At the PET-OMAD-S (machine-learned potential) level, Sn3GeSi2N8 (C2) (-0.8% uniaxial strain along [010]) shows an elastic strain energy of 0.217 meV/atom and a uniaxial normal stress (compression negative) of -0.735 GPa.
At the r²SCAN level, Si3P4 (P63/m) (at 2 GPa) shows a computed bandgap of 0.16 eV.
At the PET-OMAD-S (machine-learned potential) level, Nb4RuAlC2 (P-3m1, no. 164) shows a formation energy from the elements of -0.48 eV/atom.
At the GGA-PBEsol level, BaSrHf2O6 (P4/mmm, no. 123) ([100] axis strained by +1.6%, remaining dimensions unchanged) shows a computed lowest direct bandgap of 3.789 eV.
In experiments on CdZnSe2 (alloy, F-43m), the band gap is 2.1 eV (experimental value quoted from Adachi's 2009 compilation). At the HSE level, CdZnSe2 (P3m1, no. 156) shows a computed bandgap of 1.48 eV.
At the LDA (VWN) level, a freestanding sheet of CdPb3O4 (biaxial strain ε∥ = +2.4%) shows a computed lowest direct bandgap of 1.546 eV.
According to PET-OMat-S (machine-learned potential), MgSc2Ga2 (P4/mbm) (+1.5% biaxial strain in the (001) plane) (remark: doubtful: it relaxed to a cell whose proportions differ from the given one's by over 8%) has an elastic strain energy of 2.208 meV/atom and a mean in-plane stress σ∥ (positive = tensile) of 1.159 GPa.
According to LDA, YScSi2O7 (C2, no. 5) (remark: doubtful) has a reciprocal of the direction-averaged inverse hole effective mass of 2.295 m0.
Experiment gives WS2 (R3m) a volume of 17.74 Å³/atom (diffraction). According to PBE+D3(BJ), rhombohedral WS2 has a V/N of 17.4 Å³ per atom.
According to PET-MAD-S 1.6 (machine-learned potential), In2AlPSb2 (I-4m2, no. 119) (constrained to the In2AlAsSb2 lattice) has a Voigt–Reuss–Hill shear modulus of 24.40 GPa, a Hill Young's modulus EH of 61.85 GPa, an elastic stiffness constant C11 of 80.79 GPa, an elastic stiffness constant C12 of 17.98 GPa, an elastic stiffness constant C13 of 33.76 GPa and an elastic stiffness constant C33 of 66.23 GPa.
Measurements on NiSi2 (Fm-3m) find a volume of 13.17 Å³/atom (diffraction). According to AM05, NiSi2 (Fm-3m) has a V/N of 13.0 Å³ per atom.
According to SevenNet-l3i5 (machine-learned potential), ScGe2TaO6 (Fm-3m, no. 225) (under an applied pressure of 12 GPa) has a V/N of 12.2 Å³ per atom.
At the LAK level, PtCo2Al6 (P4/mmm, no. 123) (under an applied pressure of 8 GPa) shows a D(E) averaged from about 0.2 eV below to about 0.2 eV above EF of 0.428 states/eV per atom.
According to GGA-PBEsol, Ti2N2O (Cmc21) (+2% uniaxial strain along [100]) has a V/N of 16.3 Å³ per atom.
At the GGA-PBE level, NiAsP4 (Pna21) shows a cell length a of 9.926 angstrom, a unit cell dimension b of 6.091 angstrom and a unit-cell edge length c of 6.789 angstrom.
According to GGA-PBE, Sc2InN3 (P-3m1, no. 164) has a mean electronic dielectric constant ε∞ of 9.396, a directionally averaged long-wavelength refractive index of 3.065 and a birefringence n∥ − n⊥ relative to the optic axis of -0.065.